Computed values

nickel selenide (Ni2Se3) (#166), under 4.5 GPa pressure by rev-vdW-DF2 → density of states within about 0.2 eV of the Fermi energy 0.426 states/eV per atom
Hf2Nb7C6 (P1) by GGA-PBEsol → density of states within about 0.4 eV of the Fermi energy 0.342 states/eV per atom
GaAlNBi (#31), under biaxial strain of +2.4% in the (010) plane by rev-vdW-DF2 → density of states within about 0.2 eV of the Fermi energy 0.302 states/eV per atom, half-trace of the in-plane stress tensor (compression negative) 3.241 GPa
cobalt nickel indium antimonide (CoNiInSb) (#51) by MACE-MPA-0 (machine-learned potential) → atomic volume 17.5 Å³ per atom
Zr-Ru-Cu compound Zr3Ru2Cu (#123) by TM → density of states within about 0.2 eV of the Fermi energy 0.611 states/eV per atom
TiSn3SSe7 (#156) by rev-vdW-DF2 (remark: doubtful: it includes the strain energy of another functional's geometry) → formation energy -0.55 eV per atom
LuOH (F-43m) by PBEsol+D3(BJ) → atomic volume 11.0 Å³ per atom
C4H6 (#12) by HSE06+D3(BJ) → theoretical bandgap energy 6.07 eV
CBrAs (R3m), -1% biaxial strain in the (0001) plane by rVV10 (remark: doubtful) → conduction-band effective mass 0.95 m_0
strontium mercury germanide (Sr2HgGe) (#221) by HSE → theoretical bandgap energy 0.00 eV
ZrTaS2Te2 (P3m1), -2.4% uniaxial strain along [1-100] by WC → density of states within about 0.2 eV of the Fermi energy 0.583 states/eV per atom
antifluorite potassium monoxide by DFT-LDA → atomic volume 19.8 Å³ per atom; vs experiment: volume = 22.22 Å³/atom (diffraction)
In5Ga3P4As4 (#8), under biaxial strain of +1% in the (010) plane by GGA-PBEsol (remark: doubtful: the gap is so narrow that the bands may be crossed or inverted) → theoretical smallest direct gap 0.077 eV
elpasolite Cs2NaSmCl6 by PET-OMat-S (machine-learned potential) → formation energy -2.31 eV per atom
zinc indium aluminum oxide (Zn2In3AlO8) (#166) by r²SCAN → volumetric mass density 6.257 g/cm3, mean nearest-neighbour distance 2.005 angstrom, a-axis length 6.210 angstrom, lattice constant c 15.02 angstrom, ⟨d⟩ from the In site to its 6 NNs 2.163 angstrom
RhCo2Ni2Al5 (P4/mmm) by HISS → density of states within about 0.2 eV of the Fermi energy 0.170 states/eV per atom, G_VRH 132.9 GPa, Young's modulus (Voigt–Reuss–Hill average) 327.0 GPa, stiffness matrix element C11 355.7 GPa, stiffness matrix element C12 122.0 GPa, stiffness matrix element C13 130.2 GPa
Ba2Ir3O8 (C2/m), +2.4% biaxial strain in the (001) plane by r²SCAN (remark: doubtful: the average over energy may be far from the value at the Fermi level itself, and can even change the other way) → density of states within about 0.4 eV of the Fermi energy 0.452 states/eV per atom
GePbC (#109) by DFT-LDA → atomic volume 19.8 Å³ per atom
Pt-Ni-Cu compound Pt5Ni4Cu (#123) by EAM (force field) → bulk modulus 211 GPa
BaLaFeTaO6 (#82), uniaxial strain ε = -2.4% along [100] by r²SCAN-L → magnetic moment per atom 0.40 μ_B/atom
Al3B3Sb4As2 (#156), under biaxial strain of -0.8% in the (0001) plane by DFT-LDA → density of states within about 0.4 eV of the Fermi energy 0.129 states/eV per atom
GdVO4 (I41/amd) by PBEsol+U+SOC → theoretical bandgap energy 3.21 eV
NbS2 (niobium(IV) sulfide), atomically thin sheet by r²SCAN (remark: without LO-TO splitting) → highest phonon wavenumber at q = 0 (without LO–TO splitting) 402 cm^-1
strontium nickel oxide (SrNi3O4) (#65), constrained to the SrCu3O4 lattice by PBEsol+U → magnetic moment per atom 0.25 μ_B/atom
C2HgN2Te2 (C2/m) by DD-PBE0 → theoretical smallest direct gap 2.898 eV
Pt-Ni-Cu-Al compound Pt3Ni2CuAl6 (#65), under biaxial strain of -0.75% in the (001) plane by r²SCAN → a-axis length 5.742 angstrom, b-axis length 17.34 angstrom, lattice constant c 3.217 angstrom, volumetric mass density 9.624 g/cm3, mean nearest-neighbour distance 2.581 angstrom, shortest Ni–neighbor distance in the first coordination shell 2.564 angstrom
Fe5GaGe2 (I4/mmm) by GGA-PBEsol → minimum optical phonon frequency ω_min at the Γ point (imaginary modes negative) 133.8 cm^-1
Ba-Sr-Pd-Rh compound Ba4Sr6PdRh (#47) by MACE-MPA-0 (machine-learned potential) → formation energy -0.17 eV per atom
MnPt4Pd3 (I4/mmm) by r²SCAN+SOC → theoretical bandgap energy 0.00 eV
niobium vanadium telluride (Nb3VTe8) (#187) by HSE06+D3(BJ) → theoretical bandgap energy 0.00 eV
C2H7NS (#9), under 3 GPa pressure by HSE06+D3 (remark: doubtful: two programs disagree under rVV10) → b-axis length 8.250 angstrom, lattice constant c 8.775 angstrom; vs experiment: C2H7NS (Cc): a = 5.187, b = 9.311, c = 8.847 Å (193 K, X-ray diffraction, on the paper's own axes)
calcium cadmium copper oxide (CaCdCu4O6) (#25) by rMS-RPBEl → density of states within about 0.4 eV of the Fermi energy 0.284 states/eV per atom